DFT results

glaserite-type K<sub>1.5</sub>Na<sub>0.5</sub>SeO<sub>4</sub>
functional: PBEsol
remark: without LO-TO splitting
highest-frequency Γ mode without LO–TO splitting: 904 cm^-1

YAlO3 in Imma
functional: PBEsol+D3(BJ)-ATM
remark: without LO-TO splitting
highest-frequency Γ mode without LO–TO splitting: 776 cm^-1

Se<sub>2</sub>Zr in P-3m1, -2% uniaxial deformation along [1-100]
functional: PBE+D3(BJ)
remark: without LO-TO splitting
highest-frequency Γ mode without LO–TO splitting: 254 cm^-1

ordered HgS<sub>0.5</sub>Se<sub>0.5</sub> in Cm
functional: Stillinger-Weber (force field)
remark: without LO-TO splitting
highest-frequency Γ mode without LO–TO splitting: 338 cm^-1

Si<sub>5</sub>Sn in P3m1, [0001], [11-20] shear strain component = +2.4%
functional: GFN1-xTB (tight binding)
remark: without LO-TO splitting
highest-frequency Γ mode without LO–TO splitting: 467 cm^-1

ordered Mg<sub>0.5</sub>Zn<sub>1.5</sub>SnSe<sub>3</sub> in P31m
functional: PET-OMat-S+D3(BJ) (machine-learned potential)
remark: without LO-TO splitting
highest-frequency Γ mode without LO–TO splitting: 275 cm^-1

fluorite-type Cl<sub>2</sub>Sr in Fm-3m, biaxially strained by +1% in the (001) plane
functional: PBEsol
remark: without LO-TO splitting
highest-frequency Γ mode without LO–TO splitting: 182 cm^-1

AgAs<sub>2</sub>AuMn<sub>2</sub> in P-4m2
functional: SevenNet-l3i5 (machine-learned potential)
remark: without LO-TO splitting
highest-frequency Γ mode without LO–TO splitting: 209 cm^-1

O<sub>6</sub>SnSr<sub>2</sub>Zr in Amm2
functional: rigid-ion Morse (force field)
remark: doubtful; without LO-TO splitting
highest-frequency Γ mode without LO–TO splitting: 918 cm^-1

AsCoCr in P4/nmm
functional: PET-OMat-S (machine-learned potential)
remark: without LO-TO splitting
highest-frequency Γ mode without LO–TO splitting: 308 cm^-1

O<sub>7</sub>Pb<sub>3</sub>Zr<sub>2</sub> in I4/mmm
functional: SevenNet-0 (machine-learned potential)
remark: without LO-TO splitting
highest-frequency Γ mode without LO–TO splitting: 681 cm^-1

Ca2OsH6 in Fm-3m, -1% biaxial strain in the (110) plane
functional: PBEsol
remark: without LO-TO splitting
highest-frequency Γ mode without LO–TO splitting: 1936 cm^-1

AlInN<sub>6</sub>Sc<sub>4</sub> in C2/m, +2% [001] uniaxial strain, lateral dimensions fixed
functional: PBE
remark: without LO-TO splitting
highest-frequency Γ mode without LO–TO splitting: 644 cm^-1

ordered Cd<sub>0.5</sub>Hg<sub>0.5</sub>Se in P3m1, +1.2% uniaxial deformation along [1-100]
functional: Stillinger-Weber (force field)
remark: without LO-TO splitting
highest-frequency Γ mode without LO–TO splitting: 248 cm^-1

Sc2O3 in R-3c
functional: LDA
remark: without LO-TO splitting
highest-frequency Γ mode without LO–TO splitting: 655 cm^-1
measured: Sc2O3 (Ia-3): highest zone-centre phonon = 669 cm⁻¹ (powder, Raman)

Br<sub>2</sub>PPb<sub>2</sub>Rb in P-6m2, biaxially strained by +1% in the (0001) plane
functional: PET-MAD-S 1.6 (machine-learned potential)
remark: without LO-TO splitting
highest-frequency Γ mode without LO–TO splitting: 221 cm^-1